{"formula": "monoclinic Sr₂VP₃O₁₂", "sg": "C2/c, No. 15", "xc": "r2SCAN", "r2SCAN E_g w/o SOC [eV]": 1.24}
{"formula": "orthorhombic Zn₈Cu₃Zr₃", "sg": "Immm, No. 71", "xc": "r2SCAN", "interband ε_2 at 3 eV": 10, "interband ε_2 at 5 eV": 13}
{"formula": "monoclinic SnNiBa", "sg": "C2/m, No. 12", "xc": "r2SCAN+rVV10", "formation energy per atom [eV/atom]": -0.44}
{"formula": "hexagonal IrScAs", "sg": "P6̄2m, No. 189", "xc": "r2SCAN", "shortest Ir–As bond length [Å]": 2.50, "shortest Sc–As bond length [Å]": 2.75}
{"formula": "rhombohedral MnTi₃V₂P₆O₂₄", "sg": "R3, No. 146", "xc": "r2SCAN+U shifted to the HSE06 gap", "theoretical blueshift of the absorption onset from the bandgap [eV]": 0.07, "E_onset (direct absorption, α = 10/μm) [eV]": 1.89, "optical absorption coefficient for vertical transitions at a wavelength of 589 nm [per μm]": 1.4, "ideal solar cell efficiency for a 0.5 μm thick absorber with direct absorption only [%]": 23.9}
{"formula": "orthorhombic Rh₂PdCuO₆", "sg": "Cmmm, No. 65", "xc": "r2SCAN+U", "product of resistivity and electron mean free path along the least favourable axis [×10⁻¹⁶ Ω m²]": 161, "spin polarization of the current [%]": -10}
{"formula": "A15 SnZr₃", "sg": "Pm3̄n, No. 223", "xc": "r2SCAN", "unscreened free-carrier plasma energy ħω_p [eV]": 3.67, "energy of the lowest-lying plasmon [eV]": 16.25, "−Re(ε)/Im(ε) at a wavelength of 633 nm": 0.26, "α_s (opaque sample) [%]": 39, "visible transmittance T_vis at a film thickness of 10 nm [%]": 28, "avg. Im ε_inter for λ from 800 to 2500 nm": 44}
{"formula": "IrCdTlH6", "sg": "P312", "xc": "r2SCAN", "m_e* [m₀]": 0.45}
{"formula": "trigonal Fe₂AgCsI₈", "sg": "P3̄, No. 147", "xc": "r2SCAN+U+rVV10 shifted to the HSE06 gap", "theoretical blueshift of the absorption onset from the bandgap [eV]": 0.07, "E_onset (direct absorption, α = 10/μm) [eV]": 2.12, "optical absorption coefficient for vertical transitions at a wavelength of 589 nm [per μm]": 8.9, "ideal solar cell efficiency for a 0.5 μm thick absorber with direct absorption only [%]": 22.3}
{"formula": "cubic Cu₃BaLi₄F₁₂", "sg": "Im3̄, No. 204", "xc": "r2SCAN+U", "zz component of the Li electric-field-gradient tensor in its principal axis system [×10²¹ V/m²]": 0.099, "quadrupole asymmetry parameter for lithium": 0.00, "Li NQCC (absolute value) [MHz]": 0.096, "highest NQR transition frequency for Li [MHz]": 0.048, "zz component of the Ba electric-field-gradient tensor in its principal axis system [×10²¹ V/m²]": 0.00, "zz component of the Cu electric-field-gradient tensor in its principal axis system [×10²¹ V/m²]": -16.4}
{"formula": "monoclinic ZnAg₂Ba₈", "sg": "C2/m, No. 12", "xc": "r2SCAN", "cell volume per atom [Å3/atom]": 45.7}
{"formula": "rhombohedral CuPt₂Ni", "sg": "R3̄m, No. 166", "xc": "r2SCAN", "400–700 nm absorption cross section per volume of a sphere in water in the small-particle limit [μm²/μm³]": 15, "700–1350 nm absorption cross section per volume of a sphere in water in the small-particle limit [μm²/μm³]": 3.1}
{"formula": "monoclinic Np₂MgK₂Se₆", "sg": "C2/m, No. 12", "xc": "r2SCAN+rVV10", "zz component of the K electric-field-gradient tensor in its principal axis system [×10²¹ V/m²]": -1.46, "quadrupole asymmetry parameter for potassium": 0.03, "K NQCC (absolute value) [MHz]": 2.13, "highest NQR transition frequency for K [MHz]": 1.06, "zz component of the Mg electric-field-gradient tensor in its principal axis system [×10²¹ V/m²]": -0.30, "quadrupole asymmetry parameter for magnesium": 0.19}
{"formula": "HfCuZn2", "sg": "Cmcm", "xc": "r2SCAN", "product of resistivity and electron mean free path along the least favourable axis [×10⁻¹⁶ Ω m²]": 22.5}
{"formula": "monoclinic GaZn₂Ba₃", "sg": "C2/c, No. 15", "xc": "r2SCAN", "Ga NQCC (absolute value) [MHz]": 24.2, "highest NQR transition frequency for Ga [MHz]": 13.4}
{"formula": "monoclinic C₆H₈CoO₄", "sg": "P2/c, No. 13", "xc": "r2SCAN+rVV10", "magnetic moment [μB per atom]": 0.00}
{"formula": "monoclinic NiCoHf₄As₂", "sg": "Pm, No. 6", "xc": "r2SCAN", "PDOS(E_F) of hafnium 5d orbitals per eV per atom of Hf": 0.56, "PDOS(E_F) of cobalt 3d orbitals per eV per atom of Co": 0.49, "PDOS(E_F) of nickel 3d orbitals per eV per atom of Ni": 0.34, "PDOS(E_F) of arsenic 4s orbitals per eV per atom of As": 0.008, "PDOS(E_F) of arsenic 4p orbitals per eV per atom of As": 0.077}
{"formula": "rhombohedral Zr₄As₃P", "sg": "R3̄m, No. 166", "xc": "r2SCAN", "interband ε_2 at 0.5 eV": 54, "interband ε_2 at 0.75 eV": 29, "interband ε_2 at 1 eV": 41, "interband ε_2 at 1.25 eV": 19, "interband ε_2 at 1.5 eV": 12, "interband ε_2 at 2 eV": 11}
{"formula": "tetragonal AlInMgO₄", "sg": "P4₁22, No. 91", "xc": "r2SCAN", "cell volume per atom [Å3/atom]": 10.8}
{"formula": "Ba3U2P2O5", "sg": "I4/mmm", "xc": "r2SCAN shifted to the HSE06 gap", "theoretical blueshift of the absorption onset from the bandgap [eV]": 0.26, "E_onset (direct absorption, α = 10/μm) [eV]": 2.19, "optical absorption coefficient for vertical transitions at a wavelength of 589 nm [per μm]": 8.2, "ideal solar cell efficiency for a 0.5 μm thick absorber with direct absorption only [%]": 22.4}
{"formula": "orthorhombic AgGeS₂", "sg": "Pmn2₁, No. 31", "xc": "r2SCAN", "stiffness coefficient c11 [GPa]": 144, "stiffness coefficient c12 [GPa]": 39.4, "stiffness coefficient c13 [GPa]": 50.7, "stiffness coefficient c22 [GPa]": 75.0, "stiffness coefficient c23 [GPa]": 33.2, "stiffness coefficient c33 [GPa]": 41.4}
{"formula": "Cu4AuGa", "sg": "Pmmn", "xc": "r2SCAN", "4p orbital population per Ga atom (occupied states)": 2.8, "centroid of the occupied Ga 4p PDOS (E_F = 0) [eV]": -4.25}
{"formula": "orthorhombic PbSbO₂Br", "sg": "Cmcm, No. 63", "xc": "r2SCAN", "r2SCAN E_g w/o SOC [eV]": 2.37, "lab value": "PbSbO2Br (alloy, I4/mmm): band gap = 2.67 eV (UV/Vis diffuse reflectance)"}
{"formula": "orthorhombic Ni₅Mg₂Si₄", "sg": "Fmmm, No. 69", "xc": "r2SCAN", "unscreened free-carrier plasma energy ħω_p [eV]": 4.26, "smallest principal Drude plasma energy ħω_p [eV]": 2.80, "energy of the lowest-lying plasmon [eV]": 18.28, "−Re(ε)/Im(ε) at a wavelength of 633 nm": 0.16, "α_s (opaque sample) [%]": 42, "visible transmittance T_vis at a film thickness of 10 nm [%]": 30}